Q: What does HSE06@PBE give for NaMgBO<sub>3</sub> (No. 15)?
A: The calculated E<sub>gap</sub> is 5.72 eV.

Q: What does B3LYP give for InGaSeTe (R3m) (+1.5% biaxial strain in the (0001) plane, other dimensions held) (remark: doubtful: the step to a band edge, which was taken from another method's bands, may not hold here)?
A: The calculated E<sub>gap</sub> is 0.39 eV.

Q: What does r²SCAN give for Ta<sub>2</sub>NbVO<sub>10</sub> (No. 6)?
A: The calculated E<sub>gap</sub> is 1.73 eV.

Task: estimate the HSE06@PBE result for ordered Ge<sub>0.5</sub>Si<sub>0.5</sub>O<sub>2</sub> (No. 143) (P3-ordered, unlike-pair fraction 62%).
Answer: calculated E<sub>gap</sub> 5.59 eV

Q: What does PBEsol give for WCrO<sub>6</sub> (No. 4)?
A: The calculated E<sub>gap</sub> is 1.19 eV.

Q: What does HSE06@PBE give for CdZnSSe (No. 25) ((010) in-plane biaxial strain of +2%, no out-of-plane cell relaxation)?
A: The calculated E<sub>gap</sub> is 1.67 eV.
Measurements on Cd0.5Zn0.5S0.5Se0.5 (wurtzite, P63mc) find a band gap of 2.43 eV (film, 300 K, optical transmission).

Task: estimate the PBEsol result for monoclinic LiVO<sub>3</sub> (No. 15) ([001] axis strained uniaxially by +1.5%).
Answer: calculated E<sub>gap</sub> 3.06 eV
In experiments on unstrained LiVO3 (C2/c), the band gap is 3.1 eV (powder, 295 K, diffuse reflectance).

Q: What does PBE give for In3ScO6 (R3) (+3% shear strain between [1-100] and [11-20])?
A: The calculated E<sub>gap</sub> is 2.03 eV.

Q: What does LDA give for a 2D form of TiZrTaSe<sub>6</sub> (fixed HfZrTaSe<sub>6</sub> cell)?
A: The calculated E<sub>gap</sub> is 0.00 eV.

Task: estimate the PBEsol result for ThCo<sub>2</sub>H<sub>2</sub> (No. 191).
Answer: calculated E<sub>gap</sub> 0.00 eV

Task: estimate the HSE06 result for Cs<sub>2</sub>HfF<sub>6</sub> (No. 164).
Answer: calculated E<sub>gap</sub> 9.69 eV

Q: What does PBE give for a 2D form of TaWS<sub>4</sub> (+1.5% uniaxial strain along the shortest lattice vector)?
A: The calculated E<sub>gap</sub> is 0.00 eV.

Q: What does HSE06@PBE give for ordered Sn<sub>0.1</sub>Si<sub>0.4</sub>Ge<sub>0.5</sub> (No. 82)?
A: The calculated E<sub>gap</sub> is 1.06 eV.

Q: What does PBE0@PBE give for InGa3Se2S2 (P3m1) (+3% uniaxial strain along [1-100])?
A: The calculated E<sub>gap</sub> is 2.10 eV.

Task: estimate the HSE06 result for Mg<sub>2</sub>ScNbO<sub>6</sub> (No. 123).
Answer: calculated E<sub>gap</sub> 2.36 eV

Q: What does HSE06@PBE give for 3R-GaSe (-1.5% (0001) biaxial strain)?
A: The calculated E<sub>gap</sub> is 1.77 eV.
In experiments on unstrained GaSe (R3m), the band gap is 2.1 eV (Photoluminescence).

Q: What does LDA give for ordered Ba<sub>0.75</sub>Ca<sub>0.25</sub> (No. 225)?
A: The calculated E<sub>gap</sub> is 0.00 eV.

Q: What does HSE06 give for c-BN?
A: The calculated E<sub>gap</sub> is 5.91 eV.
Experimentally, BN (F-43m) has a band gap of 6.1 eV (zinc blende, indirect).

Q: What does PBE give for CsBaI<sub>3</sub> (No. 221)?
A: The calculated E<sub>gap</sub> is 3.50 eV.

Q: What does PBE give for RhCo (No. 227)?
A: The calculated E<sub>gap</sub> is 0.00 eV.

Task: estimate the LDA result for TiSn<sub>3</sub>Se<sub>8</sub> (No. 164) (+2% [1-100] uniaxial strain, lateral dimensions fixed).
Answer: calculated E<sub>gap</sub> 0.00 eV

Task: estimate the SCAN result for TiSiC<sub>2</sub> (No. 156).
Answer: calculated E<sub>gap</sub> 1.17 eV

Task: estimate the r²SCAN result for FeCoSi<sub>4</sub> (No. 166) (at 15 GPa).
Answer: calculated E<sub>gap</sub> 0.00 eV

Q: What does HSE06@PBE give for Sn3GeSi2N8 (Pm) (+3% biaxial strain in the (001) plane)?
A: The calculated E<sub>gap</sub> is 2.45 eV.